Simulation summary

DFT-PBE gives TaSiC₂ (space group #156) (P3m1 ordered phase, 12% dissimilar pairs) a total energy with respect to the P3m1 configuration with 25% unlike-atom pairs of -46.21 meV atom⁻¹.

DFT-r2SCAN predicts that scandium aluminate (space group #161) has a directional harmonic mean hole mass ⟨1/mh*⟩⁻¹ of 1.129 m_0.

LAK gives Cd₃Sn₅Se₈ (space group #42) (remark: doubtful: it includes the strain energy of another functional's geometry) a formation energy of -0.23 eV per atom.

DFT-PBEsol predicts that BaSr₂Sn₃O₉ (space group #123) (remark: doubtful) has a directional harmonic mean hole mass ⟨1/mh*⟩⁻¹ of 1.066 m_0.

PET-MAD-S 1.6 (machine-learned potential) predicts that Li₂PdIn (space group #216) (+1.5% axial strain in the [111] direction) has a cell volume per atom of 16.1 Å³ per atom.

DFT-PBEsol predicts that HfMo₂N₃ (space group #194) has a cell volume per atom of 10.3 Å³ per atom.

rev-vdW-DF2 predicts that ordered Si₃.₅Ge₀.₅C₃ (space group #160) (under an applied pressure of 8 GPa) has a ΔV/V of -8.229 %.

SevenNet-0+D3(BJ) (machine-learned potential) gives ordered GaTe₀.₅Se₀.₅ (space group #160) (under an applied pressure of 4 GPa) (remark: without LO-TO splitting) a highest-frequency Γ mode without LO–TO splitting of 304 cm⁻¹.

DFT-PBE predicts that HoCrB4 (space group Pbam) has a cell parameter a of 5.920 Å, a b of 11.44 Å and a lattice constant c of 3.429 Å.

DFT-PBEsol gives ordered Sc₀.₂₅Ga₀.₂₅Al₀.₅N (space group #156) (P3m1 ordered phase, 20% dissimilar pairs) a cell volume per atom of 11.6 Å³ per atom.

DFT (LDA) gives PbTl₂C₂ (space group #164) an average DOS within approximately ±0.2 eV of the Fermi level of 0.696 states/eV per atom.

DFT-PBEsol gives Hf3Mn (space group P4/mmm) (remark: doubtful: it includes the strain energy of another functional's geometry) a formation energy of -0.03 eV per atom.

PBE+D3(BJ) gives zirconium molybdate (space group #164) (ε_biax = +0.75% in the (0001) plane) a cell volume per atom of 15.9 Å³ per atom. In experiments on unstrained ZrMo2O8 (C2/c), the volume is 13.00 Å³/atom (diffraction).

DFT-PBEsol gives ZnRuP₂ (space group #160) (ε_biax = +2.4% in the (0001) plane) an average DOS within approximately ±0.2 eV of the Fermi level of 0.817 states/eV per atom, a Fermi velocity averaged over the Fermi surface of 3.304 10⁵ m/s, a strain energy of 10.41 meV atom⁻¹ and a mean in-plane normal stress in the tension-positive convention of 3.532 GPa.

vdW-DF-cx gives ZrPtP₂F₂ (space group #6) (remark: doubtful: it includes the strain energy of another functional's geometry) a formation energy of -1.62 eV per atom.

PET-OMat-S (machine-learned potential) gives ordered Ba₀.₅Ca₀.₅Cd₂Sb₂ (space group #10) a bulk elastic modulus of 36 GPa.

DFT-PBE predicts that Nb₂TiRuO₈ (space group #10) has a cell volume per atom of 11.4 Å³ per atom.

HSE06@PBE predicts that Sr₂PbSnO₆ (space group #12) (ε_biax = +3% in the (001) plane) has a calculated minimum direct band gap of 1.665 eV.

DFT-r2SCAN predicts that strontium disilicide (space group #166) has an average DOS within approximately ±0.2 eV of the Fermi level of 0.158 states/eV per atom.

revPBE gives ordered K₀.₅Li₀.₅TaO₃ (space group #146) (under an applied pressure of 3 GPa) a calculated band-gap energy of 2.93 eV.

DFT (LDA) predicts that B1 potassium fluoride has a calculated minimum direct band gap of 6.403 eV. Experiment gives KF (Fm-3m) a band gap of 11.0 eV (rock-salt, approximate).

DFT-PBE predicts that YCo₄Ni (space group #187) (+6.75% shear deformation between [11-20] and [0001]) has an average DOS within approximately ±0.2 eV of the Fermi level of 1.316 states/eV per atom, a spin polarization P close to the Fermi level of -73.54 %, a maximum local spin moment of 1.519 μ_B, a strain energy of 8.132 meV atom⁻¹ and a shear stress τ of 3.026 GPa.

vdW-DF-C09 predicts that Pd₄GeGa (space group #187) has an average DOS within approximately ±0.2 eV of the Fermi level of 0.422 states/eV per atom.

DFT-PBEsol predicts that full-Heusler NbFe₂Al (space group #225) has a cell volume per atom of 12.5 Å³ per atom.